Calculated properties

We ran MS-B86bl on Co2B [I4/mcm] and found that its mean atomic volume is 8.6 Å3/atom. Measurements on it find a volume of 8.85 Å³/atom (diffraction).
When Rh7Li [Fm-3m] is calculated with GFN1-xTB (tight binding), the vL (polycrystal) is 5.346 km s⁻¹, the polycrystalline transverse sound velocity is 2.957 km s⁻¹ and the Debye temperature derived from elastic moduli is 410.8 K.
We ran MACE-MPA-0+D3(BJ) (machine-learned potential) on InGa3Al4Se8 [P3m1] and found that its formation energy is -0.62 eV/atom.
We ran MACE-MPA-0+D3(BJ) (machine-learned potential) on ZrTe5 [Cmcm] (-1% biaxial strain in the (001) plane) and found that its mean atomic volume is 32.2 Å3/atom.
When FePd2Au [P4/mmm] (spins parallel) is calculated with PBEsol+SOC, the theoretical energy band gap is 0.00 eV.
When Ta5WMn4 [P4/mmm] (at 12 GPa) is calculated with GGA-PBEsol, the electronic DOS in a window of about ±0.2 eV centered on the Fermi energy is 0.509 states/eV per atom.
When CuP2MoSe6 [C2] is calculated with MVS, the magnetic moment per atom is 0.30 μ_B/atom.
When GdPd2Ga3 [P6/mmm] is calculated with GGA-PBEsol, the mass density is 9.362 g/cm3, the average nearest-neighbor distance is 2.685 angstrom, the lattice parameter a is 5.295 angstrom, the unit-cell edge length c is 4.232 angstrom and the mean distance between the gallium site and the 8 closest atoms is 2.629 angstrom.
We ran GGA-PBEsol on Ge3Si3C2 [Pmm2] (-3.6% uniaxial strain along [001]) and found that its mean atomic volume is 15.5 Å3/atom.
When Ta5WFe4 [P4/mmm] (at 3 GPa) is calculated with optPBE-vdW, the magnetic moment per atom is 0.31 μ_B/atom.
We ran r²SCAN on Hg2GeSiP4 [I-4] and found that its mean atomic volume is 21.8 Å3/atom.
We ran GGA-PBEsol on IrCuAl2 [Cmme] (at 3 GPa) and found that its mean atomic volume is 13.1 Å3/atom.